Calculated properties

r2SCAN+rVV10 run on stibnite-type BiSbSe3 finished: calculated widest gap near the Fermi level = 1.067 eV, calculated gap between filled and empty levels = 1.067 eV
PBEsol run on barium lead titanium oxide BaPbTi2O6 (Pmm2, #25) finished: calculated widest gap near the Fermi level = 2.019 eV, calculated gap between filled and empty levels = 2.019 eV
HSE06 run on ScGe2SbTe5 (P3m1), neutral Te vacancy (next to 3 Ge and 3 Sc), 36-atom cell finished: calculated widest gap near the Fermi level = 0.774 eV, calculated gap between filled and empty levels = 0.774 eV
PW91 run on chalcopyrite InGaP2 (I-42d, #122), aluminum atom occupying a gallium lattice site, substituted fraction x = 1/8 finished: calculated widest gap near the Fermi level = 1.239 eV, calculated gap between filled and empty levels = 1.239 eV; vs experiment: undoped InGaP2 (phase not stated): band gap 1.8 eV
revPBE run on SiO2 (P1, #1), phosphorus atom occupying an oxygen lattice site (site 1 of 8), substituted fraction x = 1/16 finished: calculated widest gap near the Fermi level = 2.911 eV, calculated gap between filled and empty levels = 1.579 eV; vs experiment: undoped SiO2 (phase not stated): band gap 9.0 eV (300 K)
PBE run on magnesium zinc oxide MgZn7O8 (Pm, #6) finished: calculated widest gap near the Fermi level = 0.982 eV, calculated gap between filled and empty levels = 0.982 eV
PBE0 run on indium gallium nitride InGaN2 (R3m, #160) (remark: doubtful) finished: calculated widest gap near the Fermi level = 1.774 eV; vs experiment: In0.5Ga0.5N (alloy, wurtzite, P63mc): band gap 1.75 eV (film, 295 K, optical absorption)
PBE run on gallium aluminum oxide GaAlO3 (Cm, #8), nitrogen atom occupying an oxygen lattice site (next to 3 Ga), 5.56% N doping finished: calculated widest gap near the Fermi level = 1.794 eV; vs experiment: GaAlO3 (alloy, R-3c): band gap 6.45 eV (film, XPS energy-loss onset)
PBE run on scandium bismuth aluminum oxide ScBi2AlO6 (R3, #146), cadmium atom occupying a bismuth lattice site (site 1 of 2), 25% Cd doping (remark: doubtful: a missing or small moment may come from starting with too little spin, or none) finished: calculated widest gap near the Fermi level = 2.690 eV, calculated gap between filled and empty levels = 0.000 eV
LDA run on tetragonal rutile SnO2 finished: calculated widest gap near the Fermi level = 0.714 eV, calculated gap between filled and empty levels = 0.714 eV; vs experiment: band gap 3.6 eV (300 K, optical)
HSE06+D3(BJ) run on Ga3Al2As4Sb (Cm, #8), phosphorus atom occupying an arsenic lattice site (site 2 of 4), substituted fraction x = 1/12 finished: calculated widest gap near the Fermi level = 0.477 eV, calculated gap between filled and empty levels = 0.477 eV
LAK run on magnesium zinc oxide MgZnO2 (P3m1, #156) finished: calculated widest gap near the Fermi level = 2.283 eV, calculated gap between filled and empty levels = 2.283 eV; vs experiment: MgZnO2 (alloy, P63mc): band gap 4.5 eV (film)
PBEsol+D3(BJ) run on CdZnTe2 (R3m), neutral Cd vacancy, 28-atom cell (remark: doubtful: the moment doesn't fit the electron count, so bands are partly filled on this k-mesh) finished: calculated widest gap near the Fermi level = 0.802 eV, calculated gap between filled and empty levels = 0.000 eV
PBEsol run on indium aluminum oxide InAlO3 (R32, #155), neutral vacant indium site, 40-atom simulation cell finished: calculated widest gap near the Fermi level = 2.047 eV, calculated gap between filled and empty levels = 0.019 eV
HSE06+D4 run on In2Ga3As5 (Cm), neutral In-on-Ga antisite (site 3 of 3), 40-atom cell finished: calculated widest gap near the Fermi level = 0.669 eV, calculated gap between filled and empty levels = 0.669 eV; vs experiment: Ga0.6In0.4As (alloy, F-43m): band gap 0.9 eV (polycrystal, direct, n-type, extrapolated to 0 K, optical absorption)
PBE run on barium strontium titanium oxide BaSrTi2O6 (Pm, #6), neutral strontium on the titanium site, 30-atom simulation cell finished: calculated widest gap near the Fermi level = 2.384 eV, calculated gap between filled and empty levels = 2.384 eV; vs experiment: BaSrTi2O6 (alloy, Pm-3m): band gap 3.46 eV (film, optical absorption edge)
r2SCAN+rVV10 run on Pb3S2Se (I4/mmm, #139), iodine atom occupying a selenium lattice site, substituted fraction x = 1/5 finished: calculated widest gap near the Fermi level = 0.652 eV, calculated gap between filled and empty levels = 0.000 eV
AM05 run on scandium zinc indium oxide ScZnInO4 (R3m, #160), neutral interstitial zinc, 28-atom simulation cell finished: calculated widest gap near the Fermi level = 1.487 eV, calculated gap between filled and empty levels = 0.026 eV
HSE06@PBE run on indium aluminum antimonide InAlSb2 (P3m1, #156), ε_biaxial = -1%, strain plane (0001) finished: calculated widest gap near the Fermi level = 1.226 eV, calculated gap between filled and empty levels = 1.226 eV
HSEsol run on PbSi5C6 (P3m1, #156), neutral silicon on the carbon site (site 2 of 6), 36-atom simulation cell finished: calculated widest gap near the Fermi level = 0.854 eV, calculated gap between filled and empty levels = 0.854 eV
LDA run on Mo3WS4Se4 (R3m, #160) finished: calculated widest gap near the Fermi level = 0.793 eV, calculated gap between filled and empty levels = 0.793 eV
LDA run on WMoSe3Te (P3m1, #156) finished: calculated widest gap near the Fermi level = 0.600 eV, calculated gap between filled and empty levels = 0.600 eV
PBEsol+D3(BJ) run on SnGe5N8 (R-3m), Ga substituting for Ge (4-fold site), 10% Ga finished: calculated widest gap near the Fermi level = 1.035 eV, calculated gap between filled and empty levels = 0.000 eV
HSE06@PBE run on calcium magnesium oxide CaMg3O8 (R-3, #148), neutral calcium on the magnesium site, 24-atom simulation cell finished: calculated widest gap near the Fermi level = 5.519 eV, calculated gap between filled and empty levels = 5.519 eV